PBE0 gives tetragonal PbTiO3 (P4mm) (at 2.5 GPa) a theoretical bandgap energy of 3.5 eV.
GFN1-xTB (tight binding) predicts that TiO2(B) (#12) ((001)-plane biaxial strain: +1.6%) has an average volume per atom of 11 Å³/atom. When unstrained TiO2 (P42/mnm) is measured, the volume is 10.41 Å³/atom (diffraction).
LAK predicts that tetragonal ordered In0.5Ga0.5P0.5As0.5 (#115) ((001)-plane biaxial strain: -0.75%) has a CBM effective mass of 0.08 mₑ.
DFT-PBEsol predicts that cubic FeCo (#221) has a maximum local spin moment of 2.683 μB. Experimentally, FeCo (Pm-3m) has an ordered moment of 3.05 μB (ordered CsCl type, for Fe, approximate).
DFT (LDA) gives monoclinic ordered Mg0.25Cd0.25Zn0.5Te (#8) ((001)-plane biaxial strain: -1.5%) an average volume per atom of 30 Å³/atom.
DFT-r2SCAN gives orthorhombic MoTi3Si8 (#38) a density of states N(E) averaged over approximately E_F ± 0.4 eV of 0.377 states/eV per atom.
DFT-PBE gives a 2D form of ordered SnS0.5Te0.5 (under an in-plane biaxial strain of +4%) a lowest ω_opt(Γ) (< 0 if imaginary) of -110.0 cm⁻¹.
DFT-r2SCAN gives tetragonal ordered Mg0.5Cd0.25Zn0.25Se (#99) a directionally averaged hole effective mass (harmonic mean) of 0.445 mₑ.
DFT-PBE predicts that cubic Pt7Cd (#225) (remark: doubtful) has a density of states N(E) averaged over approximately E_F ± 0.2 eV of 1.107 states/eV per atom.
r2SCAN+D3(BJ) gives monoclinic ordered Mg0.125Zn0.875O (#6) a theoretical bandgap energy of 1.4 eV.
PET-OMat-S (machine-learned potential) predicts that 4H-SiC (P63mc) has an average volume per atom of 10 Å³/atom. Experimentally, SiC (R3m) has a volume of 10.33 Å³/atom (diffraction).
MACE-MPA-0 (machine-learned potential) predicts that rhombohedral Bi2Zn4Na (#166) has a lowest ω_opt(Γ) (< 0 if imaginary) of 12.67 cm⁻¹.
rSCAN predicts that cubic Laves phase Co2Zr (treated as non-magnetic) (remark: doubtful: it includes the strain energy of another functional's geometry) has a total energy with respect to the ferromagnetically initialised solution of 108.6 meV per Co atom.
DFT-PBEsol gives hexagonal diamond Si ((0001)-plane biaxial strain: +1.5%) a lattice parameter a of 3.881 Å, a unit cell dimension c of 6.290 Å, a ρ of 2.273 g cm⁻³, an average distance from each atom to its closest neighbor of 2.369 Å, a shortest bond length from Si to its first coordination sphere of 2.369 Å and a longest Si–neighbour distance in the first coordination sphere of 2.371 Å. As measured, unstrained Si (cubic, Fd-3m) has a density of 2.33 g/cm³ (298 K). As measured, unstrained Si (δ, hP4, P63/mmc) has a = 3.8, c = 6.28 Å (metastable, decompressed from β-Si).
MACE-MPA-0 (machine-learned potential) gives tetragonal ordered EuSe0.5Te0.5 (#123) a C44 of 18.82 GPa.
DFT-r2SCAN predicts that CoH (Fm-3m) has a ΔH_f of 0.1 eV atom⁻¹.
MS2 gives orthorhombic WNBr (#65) a density of states N(E) averaged over approximately E_F ± 0.2 eV of 0.652 states/eV per atom.
AM05 predicts that tetragonal ordered Ga0.25In0.25Al0.5N (#123) (at p = 8 GPa) (remark: doubtful) has a directionally averaged hole effective mass (harmonic mean) of 0.429 mₑ.
DFT-PBE gives cubic NbTi3C4 (#215) (uniaxially strained by -2% along [110]) a density of states N(E) averaged over approximately E_F ± 0.2 eV of 0.398 states/eV per atom.
PBE+D3(BJ) predicts that trigonal ordered AlSe0.25S0.75 (#164) (P-3m1 atomic arrangement with 0% mixed pairs) has a ΔH_f of -0.9 eV atom⁻¹.
PET-OMat-S (machine-learned potential) predicts that trigonal In4Cu7Ni (#164) has a compression modulus of 107 GPa.
SevenNet-l3i5 (machine-learned potential) gives tetragonal SnSi2Ge3 (#119) a C44 of 30.41 GPa.
DFT-PBE gives orthorhombic ZrSnGe2O8 (#25) a directionally averaged hole effective mass (harmonic mean) of 1.649 mₑ.
DFT-PBEsol gives Sr4Bi2PN (Amm2) an average volume per atom of 30 Å³/atom.
SevenNet-0 (machine-learned potential) gives HfZrO4 (P-4m2) (+0.5% biaxial strain in the (001) plane) an average volume per atom of 12 Å³/atom.
DFT-PBEsol gives trigonal GeSi5 (#156) (at p = 3 GPa) a volume change of -3.070 %.
DFT-PBEsol gives Pb3HfTi2O9 (Cmmm) (at 6 GPa) a directionally averaged hole effective mass (harmonic mean) of 0.430 mₑ.
PET-OMAD-S (machine-learned potential) gives cubic SiC7 (#215) a compression modulus of 336 GPa.
PBE+D3(BJ) predicts that monoclinic ordered SnS1.5Se0.5 (#8) (+1.5% biaxial strain in (100), no Poisson relaxation) (remark: without LO-TO splitting) has a highest optical phonon frequency at Γ of 309 cm⁻¹.
DFT-r2SCAN predicts that tetragonal Ru2PbBaO6 (#123) has a degree of spin polarisation around E_F of -56.36 %.
HSE06@PBE predicts that orthorhombic BaBr2 (#62) (cell parameters taken from BaI2) has a theoretical bandgap energy of 5.1 eV.
DFT (LDA) predicts that rhombohedral NiCo2Ru2 (#160) (remark: doubtful: it includes the strain energy of another functional's geometry) has a ΔH_f of 0.2 eV atom⁻¹.